Computed values

Task: estimate the r²SCAN+rVV10 result for trigonal TlInSiF6 [P3m1, #156].
Answer: cell volume per atom 14.9 A^3/atom

Q: What does r²SCAN give for monoclinic CaYN3 [Cm, #8]?
A: The cell volume per atom is 13.7 A^3/atom.

Q: What does r²SCAN+rVV10 give for trigonal Ge3TeI2Br2 [P-3m1, #164]?
A: The cell volume per atom is 30.8 A^3/atom.

Q: What does r²SCAN+rVV10 give for orthorhombic CaC2 [Immm, #71]?
A: The cell volume per atom is 10.4 A^3/atom.
Experimentally, CaC2 (P-1) has a volume of 16.32 Å³/atom (diffraction).